Calculated properties

compound  space group  system  method  result  expt.
CsAgO  I4/mmm  -  LDA  average volume per atom 25.2 A^3/atom  volume 26.96 Å³/atom (diffraction)
CoCu (10-10)  P-3m1  8.6 Å film  PBE  net magnetic moment μ 0.81 Bohr magnetons per atom  -
TiZr<sub>2</sub>N<sub>3</sub>  P-3m1  neutral vacancy on the N sublattice (next to 6 Zr), 24-atom cell  LDA  near-Fermi-level density of states (DOS, window half-width ≈ 0.4 eV) 0.400 states/eV per atom  -
Ba<sub>2</sub>LaSbO<sub>6</sub>  R-3  -  PBE  a-axis length 6.185 Å; unit-cell parameter c 14.95 Å  -